crystal  space group  case  functional  remark  result  experiment
eta-Fe₅Si₃  -  substitutional Sb impurity at the Fe site (SbFe) (15-fold site), 1-in-20 replacement  SCAN+rVV10  -  density of states N(E) averaged over approximately E_F ± 0.4 eV 0.591 states/eV per atom; spin polarisation near the Fermi level -47.62 %; largest on-site spin moment 2.305 Bohr magnetons  -
ScBiTe₃  R3m  -  rVV10  -  bulk modulus 34 GPa  -
Sc₃TaNb₂C₆  C2/m  -  r2SCAN meta-GGA  -  density of states N(E) averaged over approximately E_F ± 0.4 eV 0.146 states/eV per atom  -
CoNiCu₂  R3m  -  GGA-PBEsol  -  density of states N(E) averaged over approximately E_F ± 0.4 eV 0.873 states/eV per atom; spin polarisation near the Fermi level -57.00 %; largest on-site spin moment 1.645 Bohr magnetons  -
Ni₃InSnSe₂  R-3m  substitutional P impurity at the Se site (PSe), 1-in-8 replacement  MACE-MPA-0 (machine-learned potential)  -  substitutional energy 0.06 eV  -
SrCa₂Zn₂Ga₂  R-3m  (11-20) surface, 6.7 Å thin film  HSE06 hybrid DFT  -  electron work function 3.18 eV  -
Cr₂TaNbC₄  R-3m  -  AM05  -  density of states N(E) averaged over approximately E_F ± 0.4 eV 0.611 states/eV per atom; spin polarisation near the Fermi level 35.55 %; largest on-site spin moment 1.600 Bohr magnetons  -
AgInSn  R3m  (11-20) surface, 6.7 Å thin film  r2SCAN meta-GGA  doubtful  density of states N(E) averaged over approximately E_F ± 0.2 eV 0.245 states/eV per atom  -
V6MoAl  Pm-3  neutral Mo-on-V antisite, 32-atom cell  r²SCAN+SOC  -  density of states N(E) averaged over approximately E_F ± 0.4 eV 0.965 states/eV per atom  -
La₂BiTe  R-3m  substitutional Br impurity at the Te site (BrTe), 1-in-7 replacement  HISS  -  density of states N(E) averaged over approximately E_F ± 0.4 eV 0.380 states/eV per atom  -
In3N2As  Cm  neutral N vacancy (site 4 of 4), 36-atom cell, from the pure elements  r2SCAN meta-GGA  -  defect formation enthalpy ΔH_f 1.36 eV  -
Sr₂CdSb₂  Cmc2₁  -  DFT-LDA  doubtful: it includes the strain energy of another functional's geometry  formation energy per atom -0.86 eV per atom  -
Ba₅AgZn₄  P4/mmm  (1 1 0) surface, 8.5 Å thin film  r2SCAN meta-GGA  -  electron work function 2.46 eV  -
Fe₇Co  I4/mmm  (1 0 0) surface, 5.9 Å thin film  r2SCAN meta-GGA  -  net spin moment 2.70 μ_B/atom  -
PtAg₃  -  slab model of the (010) surface, ~8 Å slab cut parallel to {110} of the cubic parent structure, with Cd occupying the outermost Ag sites  r2SCAN meta-GGA  -  electron work function 4.02 eV  -
Ti₂CoCu  P4mm  -  SevenNet-l3i5 (machine-learned potential)  doubtful: it relaxed to a cell whose proportions differ from the given one's by over 8%  formation energy per atom -0.22 eV per atom  -
IrSi  P21/c  (010) surface, 6.8 Å film  HISS  doubtful: it includes the strain energy of another functional's geometry  surface energy 2.39 J/m²  -
BaRhAl₆  P4/mmm  neutral Rh interstitial (Rhᵢ), relative to the pure elements, supercell of 32 atoms  r²SCAN+SOC  -  defect formation enthalpy ΔH_f -1.76 eV  -
Sc₄Co₂Cu  R-3m  (10-11) surface, 11.2 Å thin film  HISS  -  density of states N(E) averaged over approximately E_F ± 0.2 eV 0.580 states/eV per atom  -
SrCuSb  P63/mmc  -  r2SCAN meta-GGA  -  average volume per atom 26.2 Å³/atom  -
Mg₇AgSi₄  P-1  short dopant–dopant distance  GGA-PBEsol  -  density of states N(E) averaged over approximately E_F ± 0.4 eV 0.279 states/eV per atom; E(pair) − E(isolated defects) 0.078 eV  -
MgSc₄C₂S  P-6m2  neutral S-on-C antisite defect (SC), supercell of 32 atoms  HSE12  -  density of states N(E) averaged over approximately E_F ± 0.4 eV 0.345 states/eV per atom  -
trirutile Ta₂VO₆  -  -  sX-LDA  not the ground state  largest on-site spin moment 2.654 Bohr magnetons  -
Ti₅Ge  Cmmm  (0 1 0) surface, 6.4 Å thin film  LDA+SOC  -  calculated E_gap 0.00 eV  -
Ba₂SrAg₂  P4/mbm  neutral Sr-on-Ba antisite defect (SrBa), supercell of 30 atoms  GGA-PBEsol  -  density of states N(E) averaged over approximately E_F ± 0.4 eV 0.759 states/eV per atom  -
β-Zn₂V₂O₇  -  -  GGA-PBEsol  -  average volume per atom 12.0 Å³/atom  volume = 12.71 Å³/atom (diffraction)
ScZrIn  I4mm  (1 0 0) surface, 6.6 Å thin film  vdW-DF2  -  electron work function 3.76 eV  -
YB₄  P4/mbm  substitutional O impurity at the B site (OB) (site 1 of 3), 1-in-32 replacement  MACE-MPA-0 (machine-learned potential)  -  substitutional energy 0.43 eV  -
Ti₃N  R-3c  substitutional vanadium impurity at the Ti site, 1-in-24 replacement  N12  -  substitutional energy 0.45 eV  -
InSbTe₃  Pnma  2D form, thickness of 2 layers  HSE06+D3(BJ)  -  conduction band minimum below the vacuum level 4.25 eV  -
Ba₄NiSbO₈  Cmmm  neutral O vacancy (VO) (next to 1 Sb), supercell of 28 atoms  r2SCAN meta-GGA  -  M_tot per cell 1.998 Bohr magnetons; largest on-site spin moment 1.254 Bohr magnetons  -
NbMoCo₄  P-3m1  (10-10) surface, 12.1 Å thin film  HSE06 hybrid DFT  doubtful  net spin moment 1.34 μ_B/atom  -